First-principles data

zinc-blende aluminum arsenide by PBE0 => calculated band gap 2.84 eV [expt.: band gap = 2.17 eV (298 K)]
KNaF2 (P4/mmm) by DFT-PBEsol => density 2.589 g/cm³, mean distance to the nearest neighbour 2.520 Å, mean distance from Na to its 6 nearest neighbours 2.522 Å, mean distance from K to its 6 nearest neighbours 2.522 Å
tantalum (Ta) (Im-3m) by DFT-PBEsol => bulk modulus 209 GPa [expt.: bulk modulus = 194.2 GPa (298 K, isothermal, ultrasonic)]
niobium iron antimonide (NbFeSb) (F-43m), pressurized to 6 GPa by DFT-PBEsol => bulk modulus 211 GPa
TaRhW2 (P4/mmm) by DFT-r2SCAN => resistivity times mean free path, ρλ (in the basal plane) 6.645 10⁻¹⁶ Ω m², resistivity times mean free path, ρλ (along c) 8.915 10⁻¹⁶ Ω m²
TaW2MoC4 (Pmm2) by SevenNet-0 (machine-learned potential) => lowest optical phonon at the zone centre (negative if imaginary) 71.61 cm⁻¹
MgZn2Te3 (P3m1) by DFT-PBEsol => hole mass (harmonic mean over directions) 0.227 m_e, shear modulus (Hill average) 18.25 GPa, Young's modulus (Hill average) 48.21 GPa, elastic constant C11 73.50 GPa, elastic constant C12 31.49 GPa
2H-aluminum nitride, under uniaxial strain of +2.4% in the [1-100] direction, other dimensions fixed by DFT-PBEsol => calculated smallest direct gap 3.809 eV [expt.: unstrained AlN (wurtzite, P63mc): band gap = 6.0 eV (300 K)]
Au (Fm-3m) by r2SCAN+rVV10 => volume 17.3 Å³/atom [expt.: volume = 16.96 Å³/atom (diffraction)]
YAlN2 (P4/nmm) by DFT-PBE (remark: doubtful) => electron effective mass 0.24 m_e
cubic zinc telluride, -1.5% biaxial strain parallel to (001) by DFT-HSE06 => calculated band gap 2.30 eV [expt.: unstrained ZnTe (F-43m): band gap = 2.26 eV (298 K)]
rock-salt yttrium monosulfide by PW91 => calculated band gap 0.00 eV [expt.: band gap = 0 eV (a metal, no gap)]
zinc-blende InP (F-43m), at 4 GPa by DFT-PBEsol => electron effective mass 0.06 m_e [expt.: InP (F-43m) at ambient pressure: electron mass = 0.079 m_e (298 K, density-of-states)]
cubic scandium nitride by r2SCAN+rVV10 => volume 11.4 Å³/atom [expt.: volume = 10.94 Å³/atom (diffraction)]
wurtzite indium nitride (P6_3mc), +3% biaxial strain parallel to (0001) by PET-MAD-S 1.6 (machine-learned potential) => volume 16.1 Å³/atom [expt.: unstrained InN (P63mc): volume = 15.39 Å³/atom (diffraction)]
NaCl-type lanthanum monosulfide, -2.4% biaxial strain parallel to (001) by DFT-r2SCAN => resistivity at 300 K 15.7 μΩ cm [expt.: unstrained LaS (Fm-3m): resistivity = 25 μΩ cm (295 K)]